First-principles data

optB88-vdW run on Ag2CuInSe4 in I-42m, (100) facet, 3.6 Å thick film finished: ionisation energy = 6.0 eV
MEAM (force field) run on Fe4Co in Fmmm, (010) surface, 5.9 Å film finished: E_surf = 2.3 J/m2
HSE06 run on HgZn4S3Se2 in Imm2, (100) facet, 7.9 Å thick film finished: calculated electronic band gap = 2.4 eV
MACE-MPA-0 (machine-learned potential) run on Y2Nb2C3 in C2/m finished: V/N = 16 A^3/atom
HISS run on Na2GeSe3 in P2_1/c, S_Se center (site 2 of 3), sublattice concentration 1/12 finished: calculated maximum bandgap in the neighbourhood of the Fermi energy = 3.239 eV, calculated electronic gap between occupied and empty levels = 3.239 eV [lab value: undoped Na2GeSe3 (P21/c): band gap = 2.6 eV (absorption edge in optical transmission)]
TM run on CaAg2S2 in P-3m1, (11-20) facet, 10.3 Å thick film finished: electron affinity = 3.8 eV
N12 run on Cd3Zn5S4Se4 in P3m1, Se_S (q = 0) center (site 1 of 4), 48-atom cell, μi = μi(pure element) (remark: doubtful: it includes the strain energy of another functional's geometry) finished: ΔEf = 0.0 eV
HSE06 run on Au4In4Bi3Sb in Cm, neutral In-on-Au antisite (next to 5 In and 3 Sb), 36-atom cell, from the pure elements (remark: doubtful: it includes the strain energy of another functional's geometry) finished: ΔEf = 0.9 eV
r2SCAN run on W4CoCuAl10 in P4/mmm finished: formation enthalpy = -0.2 eV/atom
TM run on Zr3Ti3Ta2N2 in Fmmm finished: N(E) within ~0.4 eV of EF = 0.784 states/eV per atom
PBE0-1/3 run on MgIn2SeSTe2 in P1 finished: V/N = 32 A^3/atom
DD-r2SCANH run on KAuCl2 in P6_3/mmc, Te_Cl center, sublattice concentration 1/16 finished: calculated electronic gap between occupied and empty levels = 3.338 eV, net spin magnetisation per cell = 1 Bohr magnetons, largest single-site spin moment (m_max) = 0.588 Bohr magnetons